Calculated properties

compound, space group, case, theory, remark, result, lab value
orthorhombic Pd4AlSi, No. 26, (0 1 0) surface, RPBE, "on (010), next to Pd", DFT-RPBE H2 dissociation barrier starting from the gas-phase molecule 0.23 eV; E_TS for H2 dissociation in RPBE 0.23 eV; RPBE dissociative adsorption energy of H2 (adjacent fragments) -0.15 eV, -
tetragonal YCo2B2, No. 139, -, DFT-r2SCAN, -, atomic volume 11.8 Å³ per atom, volume 11.84 Å³/atom (diffraction)
tetragonal Au2RhIn, No. 123, -, DFT-r2SCAN, -, atomic volume 17.0 Å³ per atom, -
rhombohedral La2Rh7, No. 166, -, DFT-r2SCAN, -, compression modulus 165 GPa, -
monoclinic Hg7Zn24SnS32, No. 8, -, r2SCANh, -, net magnetization 0.00 μ_B/atom, -
MgAuCd2, I4/mmm, -, DFT-r2SCAN, -, atomic volume 19.1 Å³ per atom, -
tetragonal AgZn2GaS4, No. 121, -, HSE06+D3, -, ΔH_f -0.79 eV per atom, -
monoclinic Zn3TeSe2, No. 9, F interstitial defect (F_{i}), "r2SCAN+rVV10, against HSE06's band edges", -, "donor depth below E_c 1.83 eV; acceptor level above the VBM 0.45 eV; ionization energy of the deepest defect level, measured from the nearer band edge 0.45 eV", -
orthorhombic BaCa2Zn2, No. 65, -, DFT-r2SCAN, -, net magnetization 0.00 μ_B/atom, -
C15 PrPt2, -, (3 3 1) surface, DFT-r2SCAN, -, surface energy σ 1.47 J/m2, -
rhombohedral AgHf4N3, No. 166, -, DFT-r2SCAN, -, mass density 12.98 g/cm3; cohesive energy (E_coh) 6.75 eV per atom; density of states at the Fermi level 0.21 per eV per atom, -
orthorhombic ZrZn2Ge2, No. 63, -, DFT-r2SCAN, -, compression modulus 109 GPa, -